trigonal intermetallic Cu2Al3 (P-3m1)
functional: DFT-PBEsol
D(E) averaged from about 0.4 eV below to about 0.4 eV above E_F: 0.257 states/eV per atom
maximum phonon frequency at Γ (simulation cell): 356.9 1/cm

orthorhombic WSnO4 (tungsten tin oxide) (Cmmm)
functional: DFT-PBEsol
heat of formation: -1.70 eV/atom
experimental value: WSnO4 (phase not stated): formation enthalpy = -1163 kJ/mol (298 K)

hexagonal Sc3CoAl3Ge2 (scandium cobalt aluminum germanide) (P-62m), +1.5% biaxial strain in the (10-10) plane, other dimensions held
functional: SevenNet-l3i5 (machine-learned potential)
remark: without LO-TO splitting
highest phonon wavenumber at q = 0 (without LO–TO splitting): 362 1/cm

tetragonal Ag2ZnGeSe4 (I-42m)
functional: PET-OMat-S (machine-learned potential)
lowest optical phonon frequency at Γ (imaginary shown as negative): 37.20 1/cm

orthorhombic CsTe (cesium telluride) (Pbam)
functional: PET-OMAD-S (machine-learned potential)
bulk elastic modulus: 13 GPa

tetragonal YOF (P4/nmm)
functional: r2SCANh
theoretical band-gap energy: 6.40 eV
experimental value: YOF (R-3m): band gap = 7.2 eV (powder)

tetragonal Sr4Sb2O (I4mm), +2% uniaxial strain along [001], other dimensions held
functional: MN12-SX
theoretical smallest valence-to-conduction band gap at the same k-point: 1.770 eV

cubic intermetallic ZrAuZn2 (Fm-3m)
functional: SCAN+rVV10
D(E) averaged from about 0.2 eV below to about 0.2 eV above E_F: 0.452 states/eV per atom
avg. Fermi velocity v_F: 4.905 10⁵ m/s

orthorhombic CsHO (Cmc21), +3% biaxial strain in the (001) plane, other dimensions held
functional: AK13
⟨ε_∞⟩: 2.409
directionally averaged long-wavelength refractive index: 1.552

HgZn2S3 (Imm2)
functional: DFT-PBEsol
heat of formation: -0.61 eV/atom

rhombohedral RbKBaSnI6 (R3)
functional: MACE-MPA-0 (machine-learned potential)
atomic volume: 51.6 Å³ per atom

tetragonal ordered Mg0.5Hg0.25Zn0.25Te (P-4m2)
functional: PET-MAD-S 1.6 (machine-learned potential)
heat of formation: -0.73 eV/atom